compound & symmetry & system & functional & remark & result & measured \\
\hline
Sn2ZnO3 & - & neutral O vacancy (next to 1 Sn and 3 Zn) in a sheet, 36-atom cell & HSE & doubtful & electron affinity (EA) 2.6 eV & - \\
Ga$_{2}$Se$_{3}$ & P6$_{1}$22 & - & GGA-PBEsol & - & theoretical bandgap energy 1.1 eV & Ga2Se3 (β, Cc): band gap 2.04 eV (77 K, indirect, electroabsorption) \\
NaLiHfWO6 & R3 & - & HSEsol & doubtful: it includes the strain energy of another functional's geometry & mixing energy relative to Li$_{2}$HfWO$_{6}$ and Na$_{2}$HfWO$_{6}$ in the R3 structure 21.21 meV atom⁻¹ & - \\
BeZn$_{2}$SSe$_{2}$ & P3m1 & (11$\bar{2}$0) surface plane, 9.5 Å film & r²SCAN+D4 & doubtful: it includes the strain energy of another functional's geometry & E$_{surf}$ 0.4 J m⁻² & - \\
GeSb$_{2}$Te$_{4}$ & R3m & - & LDA & doubtful: it includes the strain energy of another functional's geometry & formation enthalpy -0.1 eV atom⁻¹ & GeSb2Te4 (layered tetradymite-like, R-3m): formation enthalpy -79.14 kJ/mol (298 K, silver-saturated, extrapolated from 455-505 K, EMF of galvanic cells) \\
MgGeN$_{2}$ & R$\bar{3}$m & S substituting for N, 1 in 14 & r²SCAN & - & theoretical maximum gap around the Fermi energy 2.215 eV; theoretical occupied-unoccupied gap 0.000 eV & MgGeN2 (Pna21): band gap 4.28 eV (film, optical transmittance) \\
CrCl3 & C2/m & sheet, 1 layer & rev-vdW-DF2 & - & ⟨d$_{NN}$⟩ 2.342 Å; distance between the outermost atomic planes 2.669 Å; lattice parameter a 5.952 Å & - \\
Pb2SSe & R-3m & neutral Se-on-Pb antisite, 28-atom cell & HSE06@PBE & - & theoretical maximum gap around the Fermi energy 0.882 eV; theoretical occupied-unoccupied gap 0.882 eV & undoped PbS0.5Se0.5 (alloy, Fm-3m): band gap 0.33 eV (300 K) \\